Rb6OSe2 (P-3m1) / hybrid DFT (HSE06) / volume: 33.6 Å^3/atom
SrTiNiAs2 (I-4m2) / DFT (r2SCAN) / volume: 20.3 Å^3/atom
Hf4Ru2NiGa (R-3m) / SevenNet-0 (machine-learned potential) / volume: 17.4 Å^3/atom
Nb5Sb (Cmmm) / DFT (LDA) / volume: 17.9 Å^3/atom
La2Si2O7 (P2_1) / r2SCAN+D3(BJ) / volume: 11.4 Å^3/atom; vs lab value: La2Si2O7 (P-1): volume 13.17 Å³/atom (diffraction)
HfZr3Ti3Ga (P3m1) / SOGGA / volume: 19.0 Å^3/atom
CI3F (Pnma), at 6 GPa / HSE06+D3 / volume: 24.6 Å^3/atom
Rh3IrAl4 (P4/mmm) / LAK / volume: 13.6 Å^3/atom